Computed values

rev-vdW-DF2 gives zinc-blende ZnSe in F-43m a volume of 23.5 Å³ per atom. Experimentally, ZnSe (F-43m) has a volume of 22.76 Å³/atom (diffraction). r2SCAN+D3(BJ) predicts that SO3 in P2_1/c, monoclinic has a volume of 13.0 Å³ per atom. Measurements on SO3 (P21/c) find a volume of 13.78 Å³/atom (diffraction). MS1 predicts that thortveitite-type In2Ge2O7 in C2/m has a volume of 13.1 Å³ per atom. When In2Ge2O7 (C2/m) is measured, the volume is 12.73 Å³/atom (300 K, diffraction). rev-vdW-DF2 predicts that Mo2S3Se in P3m1 has a volume of 18.5 Å³ per atom. PBEsol gives BeAl2SiN4 in I-42m a volume of 9.4 Å³ per atom. r2SCAN gives In2AlSb3 in Cm, monoclinic a volume of 33.2 Å³ per atom. r2SCAN gives TiPdSi in P-62m, hexagonal a volume of 14.8 Å³ per atom. r2SCAN+SOC predicts that Ti3Zn2Sn in P4/mmm, tetragonal has a volume of 16.5 Å³ per atom.